Crystal & Symmetry & System & measured & Method & Calculated band gap [eV] \\
\hline
cubic SrCaSn & F-43m, #216 & - & - & OFR2 & 0.7 \\
orthorhombic Rh5Zn & Cmmm, #65 & - & - & SCAN+rVV10 & 0.0 \\
tetragonal InHCl & I4/mmm, #139 & - & - & DFT-LDA & 2.5 \\
orthorhombic ScGa2AlN4 & Amm2, #38 & - & - & DD-RSH-CAM & 4.0 \\
cubic Rh3Pt & Pm-3m, #221 & - & - & SCAN & 0.0 \\
Sr2SSe & R3m & - & - & hybrid DFT (HSE06) & 3.3 \\
monoclinic Cu2ZnICl3 & Cm, #8 & - & - & DD-r²SCANH+SOC & 4.0 \\
orthorhombic Rb2Cu2HfS4 & C222, #21 & uniaxial strain ε = -1.5% along [001] & - & DFT (PBEsol) & 2.0 \\
orthorhombic AgTlTe & Pnma, #62 & +0.8% (001) biaxial strain & - & hybrid DFT (HSE06) & 1.2 \\
trigonal Y2ZrN3 & P-3m1, #164 & 4 GPa & - & DFT (r2SCAN) & 0.0 \\
trigonal Ga3AlN2P2 & P3m1, #156 & keeping the Ga3AlN2As2 lattice & - & hybrid DFT (HSE06) & 0.0 \\
rhombohedral ordered Sr0.5Ca0.5S & R-3m, #166 & - & - & DD-RSH-CAM & 4.1 \\
orthorhombic Na2AgAs & Cmcm, #63 & - & - & evGW0@r²SCAN & 1.1 \\
orthorhombic BS & Fmm2, #42 & keeping the BSe lattice & BS (rhombohedral (r-BS), R-3m): optical gap = 3.1 eV (powder, absorption onset at 400 nm, p-type, UV-vis absorption) & r²SCANh & 2.5 \\
monoclinic MgCdTeS & Pm, #6 & under +1.8% shear between [001] and [010] & - & hybrid DFT (HSE06) & 1.9 \\
MoIr5 & Cmmm & at 16 GPa & - & HSE12s & 0.0 \\
Cu2SnO2 & C2/c & on the lattice of Cu2PbO2 & - & DFT (r2SCAN) & 1.0 \\
trigonal Y2CN2O2 & P-3m1, #164 & -3% (0001) biaxial strain & - & DD-RSH-CAM & 6.4 \\
tetragonal ordered Mg0.2Hg0.8Se & I-4, #82 & - & - & GW (G₀W₀@HSE06) & 0.7 \\
fluorite TiO2 & Fm-3m, #225 & - & TiO2 (anatase, I41/amd): band gap = 3.2 eV (bulk) & PBEsol+U+SOC & 1.9 \\
BaSrAuAs & F-43m & - & - & hybrid DFT (HSE06) & 0.9 \\
Sr2CdS3 & Immm & - & - & evGW0@r²SCAN & 3.5 \\
hexagonal BaZnOSe & P6_3mc, #186 & - & - & DD-r²SCANH+SOC & 3.7 \\
orthorhombic Sr2CuO3 & Immm, #71 & uniaxial strain ε = +1% along [001] & unstrained Sr2CuO3 (single-chain cuprate, Immm): band gap = 1.5 eV & hybrid DFT (HSE06) & 0.0 \\